Calculated properties

Calculations on indium monophosphide ((110) biaxial strain, ε = -1%) with CHGNet 0.3.0 (machine-learned potential) yield a lowest optical phonon at the zone centre (negative if imaginary) of 179.6 cm⁻¹. Calculations on SnInZn [P4/nmm] with r2SCAN yield a lowest optical phonon at the zone centre (negative if imaginary) of 14.18 cm⁻¹. With r2SCAN, we obtain for OsTiTe [F-43m] (lattice parameters set to TiFeTe values) a mean distance to the nearest neighbour of 2.531 Å and a mean distance from the Os site to its 8 nearest neighbours of 2.531 Å. Calculations on MnLiSb [P4/nmm] with PBEsol (remark: not the ground state) yield a lowest optical phonon at the zone centre (negative if imaginary) of 56.56 cm⁻¹. With MS-PBEl, we obtain for InScN<sub>2</sub> [P4/nmm] a volume of 12.2 Å³/atom. With HSE06, we obtain for PtSn<sub>2</sub>S<sub>2</sub>Se<sub>4</sub> [P3m1] (remark: doubtful: it includes the strain energy of another functional's geometry) an energy of formation of -0.35 eV/atom. With PBEsol, we obtain for AuAg<sub>3</sub>Fr<sub>4</sub>S<sub>4</sub> [C2/m] a longitudinal speed of sound in a polycrystal of 1.614 km/s, a transverse speed of sound in a polycrystal of 0.923 km/s and an elastic Debye temperature of 94.02 K. With PBEsol, we obtain for cubic calcium difluoride (initial space group: Immm) (remark: without LO-TO splitting) a top optical phonon of 319 cm-1. In the lab, CaF2 (Fm-3m) shows a highest zone-centre phonon of 323 cm⁻¹ (fluorite, single crystal, 300 K, Raman spectroscopy). With rVV10, we obtain for PdSe<sub>2</sub>I<sub>6</sub> [P-1] (pressure: 4 GPa) (remark: without LO-TO splitting) a top optical phonon of 226 cm-1. With WC, we obtain for MoTaN<sub>2</sub> [Pmn2<sub>1</sub>] a density of states within about 0.2 eV of the Fermi level of 0.531 states/eV per atom. Calculations on GaKPH [P3m1] with rMS-RPBEl yield an energy of formation of -0.36 eV/atom. Calculations on Y2CuIn [P4/mmm] with BLYP (remark: doubtful: it includes the strain energy of another functional's geometry) yield an energy of formation of -0.36 eV/atom. With HSE06, we obtain for scandium orthovanadate [I4<sub>1</sub>/a] (lattice parameters set to LuVO<sub>4</sub> values) a computed smallest direct gap of 4.085 eV. Experiment gives unstrained ScVO4 (I41/amd) an optical gap of 3.49 eV (77 K, lowest band of the luminescence excitation spectrum). With LDA, we obtain for GaSeI [C2/m] (lattice parameters set to AlSeI values) (remark: without LO-TO splitting) a top optical phonon of 281 cm-1. Calculations on TaHf<sub>3</sub>CN<sub>3</sub> [Pm-3m] with PBEsol yield an energy of formation of -1.55 eV/atom. Calculations on carbon bisulfide [Cmce] with rVV10 (remark: without LO-TO splitting) yield a top optical phonon of 1508 cm-1. Experiment gives it a highest zone-centre phonon of 1530 cm⁻¹ (ATR infrared).